Computed values

- tetragonal MnAu5Al (space group #123), cobalt on the manganese site, 1 in 4: r2SCAN unit-cell edge length a 4.190 Å, c-axis length 6.992 Å, doped-site bond distance d_avg, averaged over the 12 nearest neighbours 2.889 Å, per-atom volume change ΔV/V0 -0.647 %
- tetragonal ordered LiTa0.5Nb0.5O3 (space group #99), molybdenum on the niobium site, 1 in 4: r2SCAN unit-cell edge length a 5.519 Å, c-axis length 4.065 Å, doped-site bond distance d_avg, averaged over the 5 nearest neighbours 1.923 Å, per-atom volume change ΔV/V0 -0.390 %
- cubic TaMn2Ga (space group #225): r2SCAN unit-cell edge length a 6.150 Å
- monoclinic LaY5Ta2O14 (space group #12), far pair: HSE06 unit-cell edge length a 18.33 Å, lattice constant b 7.466 Å, c-axis length 10.51 Å, minimum La–La separation 6.445 Å
- monoclinic Sr2MoO5 (space group #12), tungsten on the molybdenum site, 1 in 4: r2SCAN unit-cell edge length a 12.56 Å, lattice constant b 6.331 Å, c-axis length 7.116 Å, doped-site bond distance d_avg, averaged over the 4 nearest neighbours 1.782 Å, per-atom volume change ΔV/V0 0.167 %
- B2 OsSi, ruthenium on the osmium site, 1 in 16: r2SCAN unit-cell edge length a 2.935 Å, doped-site bond distance d_avg, averaged over the 8 nearest neighbours 2.537 Å, per-atom volume change ΔV/V0 -0.134 %
- orthorhombic YMoN3 (space group #63), sulfur on the nitrogen site (3-fold site), 8.33% S: r2SCAN unit-cell edge length a 3.535 Å, lattice constant b 13.64 Å, c-axis length 5.978 Å, doped-site bond distance d_avg, averaged over the 2 nearest neighbours 2.273 Å, per-atom volume change ΔV/V0 6.487 %
- PdSeO3 (space group C2/m): rVV10 unit-cell edge length a 7.436 Å, lattice constant b 7.054 Å, c-axis length 6.913 Å, ρ 5.068 g/cm³, mean NN distance 1.812 Å, conventional-cell β 122.5 deg [expt.: a = 6.788, b = 7.03, c = 7.008 Å (single crystal, single-crystal X-ray diffraction, on the paper's own axes)]
- orthorhombic ZnGeN2 (space group #33): PBEsol unit-cell edge length a 5.446 Å, lattice constant b 6.409 Å, c-axis length 5.187 Å [expt.: a = 6.44, b = 5.467, c = 5.191 Å (ordered orthorhombic, wurtzite-derived, Pna21 setting, x-ray diffraction, on the paper's own axes)]
- orthorhombic Pb4F7I (space group #63): r2SCAN unit-cell edge length a 6.094 Å, lattice constant b 24.97 Å, c-axis length 6.017 Å [expt.: a = 6.07, c = 25.077 Å (orthorhombic low-temperature ferroelastic phase, Bmmb, 296 K, Bmmb setting, single crystal X-ray diffraction, on the paper's own axes)]
- rhombohedral NiCu2Al2 (space group #160): r2SCAN unit-cell edge length a 2.684 Å, c-axis length 30.23 Å
- tetragonal Cu2CdSnTe4 (space group #121), phosphorus on the tellurium site, 1 in 16: r2SCAN unit-cell edge length a 6.187 Å, c-axis length 12.35 Å, doped-site bond distance d_avg, averaged over the 4 nearest neighbours 2.383 Å, per-atom volume change ΔV/V0 -2.311 %
- tetragonal YB2C2 (space group #140): PBEsol unit-cell edge length a 5.325 Å, c-axis length 7.043 Å
- tetragonal TiTaMo2 (space group #99): r2SCAN unit-cell edge length a 3.157 Å, c-axis length 6.561 Å, ρ 10.68 g/cm³, mean NN distance 2.733 Å, shortest interatomic distance 2.690 Å
- L12 PdCu3 (space group Pm-3m), Ta substituting for Cu, 1 in 24: r2SCAN unit-cell edge length a 3.692 Å, doped-site bond distance d_avg, averaged over the 12 nearest neighbours 2.643 Å, per-atom volume change ΔV/V0 1.618 %
- triclinic ordered PtSe1.6Te0.4 (space group #2): r2SCAN+D3(BJ) unit-cell edge length a 3.798 Å, lattice constant b 8.414 Å, c-axis length 11.08 Å
- L11-ordered AuCu, platinum on the gold site, 1 in 16: r2SCAN unit-cell edge length a 2.847 Å, c-axis length 12.61 Å, doped-site bond distance d_avg, averaged over the 12 nearest neighbours 2.732 Å, per-atom volume change ΔV/V0 -0.439 %
- trigonal BaVAsO6 (space group #149): HSE06 unit-cell edge length a 4.964 Å, c-axis length 5.744 Å, ρ 4.865 g/cm³, mean NN distance 1.927 Å, shortest interatomic distance 1.827 Å
- rhombohedral Ba3W2O9 (space group #167), rhenium on the tungsten site, 1 in 4: r2SCAN unit-cell edge length a 10.16 Å, c-axis length 13.92 Å, doped-site bond distance d_avg, averaged over the 3 nearest neighbours 1.814 Å, per-atom volume change ΔV/V0 -0.459 %
- Ru3Al2B2 (space group Cmmm): r2SCAN unit-cell edge length a 3.026 Å, lattice constant b 17.62 Å, c-axis length 2.922 Å
- Ca2Cu2CoO2S2 (space group I4/mmm): PBEsol unit-cell edge length a 3.742 Å, c-axis length 17.64 Å, ρ 4.870 g/cm³, mean NN distance 2.224 Å, mean bond length at the Cu site for 8-fold coordination 2.511 Å
- monoclinic CaPd4Au8 (space group #12): r2SCAN unit-cell edge length a 10.76 Å, lattice constant b 9.200 Å, c-axis length 5.581 Å
- PtCu3 (space group Pm-3m): PBEsol unit-cell edge length a 3.666 Å [expt.: a = 3.682 Å (ordered Cu3Au type)]
- tetragonal BaCu2O2 (space group #141), hydrogen on the oxygen site, 1 in 12: r2SCAN unit-cell edge length a 5.742 Å, c-axis length 9.991 Å, doped-site bond distance d_avg, averaged over the 2 nearest neighbours 1.624 Å, per-atom volume change ΔV/V0 -0.003 %